Formula & Symmetry & System & Method & Remark & Result & lab value \\
\hline
Al$_2$CuAg & I-4m2 & constrained to the AgCuZn$_2$ lattice & PBEsol & - & ρ(300 K) 8.4 μΩ cm & - \\
Sr$_3$AsBi & Pmmn & - & PBEsol & - & lowest optical phonon frequency at Γ (imaginary shown as negative) 10.37 1/cm & - \\
ordered ZnS$_{0.5}$Te$_{0.5}$ & P3m1 & +2.4% biaxial (11-20) strain at constant perpendicular cell length & r²SCAN & - & elastic strain energy 11.69 meV atom⁻¹; average in-plane stress (tensile positive) 3.091 GPa & - \\
FeMnYGe$_2$ & I-4m2 & - & LAK & - & net spin moment 1.23 μB/atom & - \\
EuC$_2$ & I4/mmm & +3% equibiaxial strain in (001) & PBEsol & without LO-TO splitting & highest Γ-point phonon frequency 1748 1/cm & unstrained EuC2 (C2/c): highest zone-centre phonon 1837 cm⁻¹ (powder, Raman) \\
ordered BaS$_{0.2}$Se$_{0.8}$ & Immm & - & PET-OMat-S (machine-learned potential) & - & volume 36.6 Å^3/atom & - \\
Al$_3$Ga$_2$ZnMg$_3$ & P-62m & - & r²SCAN & - & ρ(300 K) 12.7 μΩ cm & - \\
GaCuOS & R-3m & - & PBEsol & doubtful: the cell is unstable against strain in DFT & stiffness matrix element C11 110.2 GPa; stiffness matrix element C12 147.0 GPa; stiffness matrix element C13 94.09 GPa; stiffness matrix element C33 182.3 GPa; stiffness matrix element C44 -13.65 GPa & - \\
Al$_3$Ga$_4$P$_3$Sb$_4$ & R3m & - & HSEsol & - & calculated bandgap 0.19 eV & - \\
Ag3Al & P-6m2 & - & PET-OMAD-S (machine-learned potential) & - & bulk modulus 110 GPa & - \\
ZnRhHf$_4$ & P4/mmm & +3% biaxial (001) strain at constant perpendicular cell length & r²SCAN & - & mean density of states in a window of roughly ±0.2 eV centred on E$_F$ 0.569 states/eV per atom; elastic strain energy 31.91 meV atom⁻¹; average in-plane stress (tensile positive) 8.383 GPa & - \\
ZrGeO$_4$ & I4$_1$/amd & +0.5% equibiaxial strain in (001) & PET-MAD-S 1.6 (machine-learned potential) & - & isotropic average of the lattice thermal conductivity tensor at 300 K 15.96 W/(m·K); phonon thermal conductivity perpendicular to the c-axis at 300 K 14.30 W/(m·K); phonon thermal conductivity along the c-axis at 300 K 19.27 W/(m·K); average κ$_L$ at 300 K (isotopically pure) 16.28 W/(m·K) & - \\
Ga$_3$Ni$_2$CoZr$_3$ & P-62m & - & PET-OMat-S (machine-learned potential) & - & Voigt–Reuss–Hill shear modulus 59.04 GPa; E$_{Hill}$ 155.0 GPa; stiffness matrix element C11 215.1 GPa; stiffness matrix element C12 74.06 GPa; stiffness matrix element C13 123.7 GPa; stiffness matrix element C33 166.1 GPa & - \\
Ga$_2$Fr$_2$P$_2$O & C2/m & - & r²SCAN+D3(BJ) & - & lowest optical phonon frequency at Γ (imaginary shown as negative) 40.55 1/cm; mean electronic dielectric constant ε$_∞$ 6.000; directionally averaged long-wavelength refractive index 2.449 & - \\
Li2CdSiSe4 & I-42m & - & PET-OMAD-S (machine-learned potential) & - & bulk modulus 37 GPa & - \\
TiAg$_2$CdS$_4$ & I-4 & - & r²SCAN+D3(BJ)-ATM & - & hole eff. mass (directional harmonic avg.) 0.956 m0 & - \\
TaNi6Si4 & P-6m2 & - & r²SCAN & - & ΔE$_f$ -0.52 eV atom⁻¹ & - \\
WVSi$_2$C$_4$ & P3m1 & - & r²SCAN & without LO-TO splitting & highest Γ-point phonon frequency 833 1/cm & - \\
Cu$_4$BaP$_2$ & R-3m & - & TM & - & ΔE$_f$ -0.41 eV atom⁻¹ & - \\
Ag$_2$BeIBr$_3$ & Cm & - & rSCAN & doubtful: it includes the strain energy of another functional's geometry & E$_{mix}$ (ref. BeAg$_2$I$_4$ and BeAg$_2$Br$_4$, both I-42m) -1.117 meV atom⁻¹ & - \\
BaOCl & C2/m & - & rev-vdW-DF2 & without LO-TO splitting & highest Γ-point phonon frequency 796 1/cm & - \\
SnAgY & P-6m2 & - & r²SCAN & - & volumetric mass density 7.334 g/cm³; mean nearest-neighbour (NN) spacing 2.896 angstrom; cell length a 4.691 angstrom; c-axis lattice parameter 7.498 angstrom; mean distance d$_{avg}$ of the 3 nearest atoms from the Sn site 2.781 angstrom & - \\
ZnHg$_3$SeTe$_3$ & R3m & - & SCAN+rVV10 & doubtful: it includes the strain energy of another functional's geometry & ΔE$_f$ -0.20 eV atom⁻¹ & - \\
Cu$_7$Ru & Fm-3m & - & PET-OMat-S (machine-learned potential) & - & bulk modulus 154 GPa & - \\